Simulation summary

Compound, Space group, System, experiment, Theory, Result
Sc27GeN24, P4mm, -, -, r²SCAN, calculated density 4.25 g/cm³; energy relative to competing phases 48 meV per atom; atomisation energy per atom 6.39 eV atom⁻¹; density of states at the Fermi energy 0.17 per eV per atom
Y3Sc2Ga3O12, Ia-3d, -, -, GGA-PBEsol, compression modulus 161 GPa
Bi3 O11 Rh3, Pn-3, -, -, r²SCAN, compression modulus 153 GPa
Al3 B1 C36 Si33, Cm, -, -, r²SCAN, shear modulus 190 GPa; elastic modulus (E) 443 GPa
La1 O4 Pa1, Pbcm, -, -, r²SCAN, volume 15.2 Å³/atom
Bi6 Na5 Te12, P-3m1, (0001) surface, -, r²SCAN+rVV10, work function Φ 5.80 eV
PbMg2O4, Imma, -, -, r²SCAN, compression modulus 131 GPa
Ag1 In2 Th5, I4/mcm, (0 0 1) surface, -, r²SCAN, work function Φ 3.38 eV
Sr2Cu2Al, Immm, (310) surface, -, r²SCAN, work function Φ 3.02 eV
MnTcSi14N32, P-1, -, -, r²SCAN, shear modulus 325 GPa; elastic modulus (E) 738 GPa
Al1 Ga1 Mo1, Amm2, (0 0 1) surface, -, r²SCAN, adsorption energy of intact H2 (r²SCAN) -0.72 eV
K4Ba8SbAs3O4, Pm, -, -, r²SCAN+rVV10, calculated density 4.76 g/cm³; energy relative to competing phases 8 meV per atom; atomisation energy per atom 3.98 eV atom⁻¹
Ca5Ag4Mg5F24, P21/c, -, -, r²SCAN, shear modulus 39 GPa; elastic modulus (E) 101 GPa
Cd1 Mg1 O14 Ta3 Tl3, R-3m, -, -, DD-RSH-CAM with spin-orbit coupling, calculated VBM–CBM gap 2.21 eV
aluminum tantalate (AlTaO4), I41md, -, -, HSE, total magnetic moment per atom 0.00 Bohr magnetons per atom
Co3Ni2Pt, C2, -, -, r²SCAN, shear modulus 91 GPa; elastic modulus (E) 240 GPa
Ca1 Li3 N4 P1 Sr1, P21, -, -, "an estimate of Ce³⁺'s light (PBEsol ΔSCF and a learned potential's force constants, scaled to measurement)", estimated Ce³⁺ 5d→4f emission energy 1.35 eV
Ag3 O7 Si2 Y1, P63/m, -, -, r²SCAN, electron density-of-states effective mass 0.46 m0; valence-band DOS effective mass 13.29 m0; smallest vertical gap to the next band up among states near the conduction band edge 0.65 eV; lightest principal electron mass 0.45 m0; effective electron mass m_n* in the direction of largest mass 0.50 m0; energy separation between the CBM and the opposite-spin conduction band edge 0.00 eV
Mo1 O6 Rb1 Sb1, Ima2, -, -, r²SCAN, calculated density 4.81 g/cm³; energy relative to competing phases -22 meV per atom; atomisation energy per atom 4.83 eV atom⁻¹
calcium orthotellurate (Ca3TeO6), R3, -, -, r²SCAN, shear modulus 60 GPa; elastic modulus (E) 152 GPa
Br9 C2 Ca1 Pr5, Cm, -, -, r²SCAN, formation energy from the elements -1.67 eV atom⁻¹
Bi6 Cu5 O12, P-1, (0 0 1) surface, -, GGA-PBEsol, E_surf 0.19 J m⁻²
Pd2SiSe4, I4/m, -, -, rev-vdW-DF2, calculated density 5.82 g/cm³; energy relative to competing phases 28 meV per atom
Al10 Ca4 Ir1 La6 Pd39, Pmm2, -, -, r²SCAN, formation energy from the elements -0.82 eV atom⁻¹
C6 Hf5 Ti1, P-3m1, -, -, r²SCAN, total magnetic moment per atom 0.00 Bohr magnetons per atom
La1 Mg1 O6 Ta1 Zn1, P42/n, -, -, HSE, calculated VBM–CBM gap 5.17 eV
Ba1 La1 Mg1 O6 Ru1, I-4, -, -, HSE, calculated minimum vertical gap between the valence and conduction bands 2.60 eV
As1 Br1 Cd1 Se2, C2/m, -, -, HSE, calculated VBM–CBM gap 1.47 eV
YHgIO6, P312, -, -, r²SCAN+rVV10, total magnetic moment per atom 0.00 Bohr magnetons per atom
η-carbide-type Ti3Cu3O, -, -, volume = 12.68 Å³/atom (diffraction), r²SCAN, volume 12.4 Å³/atom
Al2 Au6 Mn1, C2/m, -, -, r²SCAN, compression modulus 135 GPa
HgB18As4P16, P-42m, -, -, r²SCAN, total magnetic moment per atom 0.00 Bohr magnetons per atom